Calculated properties

| crystal | symmetry | system | theory | average volume per atom [Å3/atom] | measured |
|---|---|---|---|---|---|
| ZrHfCa2Sb2P2 | P2/m, #10 | - | r2SCAN meta-GGA | 25 | - |
| ScGeO | P4/nmm, #129 | - | r2SCAN+rVV10 | 14 | - |
| copper gallium selenide (CuGaSe2) | P-4m2, #115 | - | HSE06 hybrid DFT | 22 | CuGaSe2 (I-42d): volume 21.76 Å³/atom (293 K, diffraction) |
| Ni3Nb | Fmmm, #69 | - | DFT (PBEsol) | 12 | Ni3Nb (Pmmn): volume 12.44 Å³/atom (diffraction) |
| zinc sulphide (ZnS) | P63mc, #186 | at 10 GPa | DFT (PBEsol) | 17 | ZnS (8-layer polytype, P63mc) at ambient pressure: volume 19.71 Å³/atom (diffraction) |
| nickel germanide (NiGe) | P6/mmm, #191 | - | PET-OMat-S (machine-learned potential) | 14 | NiGe (Pnma): volume 13.40 Å³/atom (diffraction) |
| Ta3C2As | P63/mmc, #194 | - | r2SCAN meta-GGA | 13 | - |
| Cd2ZnSe3 | Cc | - | SevenNet-0 (machine-learned potential) | 28 | - |
| In3Te2 | C2/m, #12 | - | MACE-MPA-0 (machine-learned potential) | 32 | - |
| AuMgSrSiGe | C2221, #20 | - | DFT (PBEsol) | 21 | - |
| aluminum nitride (AlN) | F-43m, #216 | +4.5% uniaxial strain along [001] | MEAM (force field) | 10 | unstrained AlN (P63mc): volume 10.43 Å³/atom (diffraction) |
| bismuth indate (BiInO3) | Pna21, #33 | - | DFT (PBEsol) | 14 | volume 13.99 Å³/atom (diffraction) |
| AuNCO | Cmcm, #63 | - | HSE06+D3 | 16 | - |
| Li2O | Pnma | -0.5% uniaxial strain along [010] | r2SCAN meta-GGA | 8 | unstrained Li2O (Fm-3m): volume 8.26 Å³/atom (diffraction) |
| YRh2NiB | P4/mmm | +2% uniaxial strain along [100] | DFT (PBEsol) | 14 | - |
| Ir2Mg3 | P-3m1 | - | optB88-vdW | 18 | - |
| HfTa2Nb2 | P-1 | - | DFT (PBEsol) | 18 | - |
| Pb3La6O2 | I4/mmm, #139 | - | r2SCAN meta-GGA | 30 | - |
| TiZrGe2O8 | Immm, #71 | - | WC | 11 | - |
| ZrNi5 | Cmmm | - | HISS | 12 | - |
| MgCa2S3 | P-3m1, #164 | - | r2SCAN meta-GGA | 21 | - |
| ZnPb5S6 | P-3m1, #164 | - | HSE06 hybrid DFT | 25 | - |
| Y5N4 | R-3m, #166 | - | vdW-DF3-opt2 | 17 | - |
| MnCs2Cl5Br | I4mm, #107 | - | r2SCAN meta-GGA | 31 | - |